First-principles data

PBE+U run on tetragonal NaNi₂O₄Sb (P4/nmm, #129) finished: volume = 15.2 Å³ per atom
PBE+D3(BJ) run on β-GaS (P6₃/mmc, #194) finished: elastic constant C33 = 38.84 GPa, elastic constant C44 = 9.66 GPa, Poisson's ratio (Hill average) = 0.242 [expt.: C33 36 GPa (295 K, ultrasound), C44 8 GPa]
DFT-PBEsol run on trigonal Al₅GaN₆ (P31m, #157), -4.5% [0001] uniaxial strain, lateral dimensions fixed finished: lowest optical phonon at the zone centre (negative if imaginary) = 209.7 cm⁻¹, mean electronic relative permittivity = 4.653, long-wavelength refractive index (mean over directions) = 2.157, birefringence (extraordinary less ordinary index) = 0.044
HSEsol run on orthorhombic AlCu₂GaO₄ (Pnnm, #58) finished: calculated smallest direct gap = 3.071 eV
vdW-DF2 run on Ni4Ag5Sn3 (P3m1) finished: density of states within about 0.4 eV of the Fermi level = 0.519 states/eV per atom
DFT-PBEsol run on MgHg2ZnTe4 (Pmm2) finished: volume = 32.6 Å³ per atom
DFT-PBE run on In₄S₂SeTe, two-dimensional crystal, uniaxial ΔL/L_0 = +2% along the in-plane direction orthogonal to a shortest lattice vector finished: mean electron effective mass = 0.20 electron masses
DFT-PBE run on orthorhombic KNa₂Se₃ (Amm2, #38) finished: density = 2.988 g/cm³, mean distance to the nearest neighbour = 2.787 Å, lattice constant a = 5.872 Å, lattice constant b = 14.47 Å, lattice constant c = 8.425 Å, mean distance from the Se site to its first shell of neighbours = 2.448 Å
PBE0@PBE run on tetragonal BrClRb₂ (P4/mmm, #123), lattice fixed to that of Cs₂BrCl finished: calculated band gap = 5.99 eV
DFT-PBEsol run on SrBaZr2O6 (P4/mmm), -0.75% uniaxial strain along [100] finished: calculated band gap = 3.20 eV
vdW-DF-cx run on cubic Ag₃Hg (Pm3̄m, #221) finished: density of states within about 0.2 eV of the Fermi level = 0.257 states/eV per atom, mean Fermi velocity = 13.16 10⁵ m/s
SCAN run on TiWNbC2 (R3m) finished: calculated band gap = 0.00 eV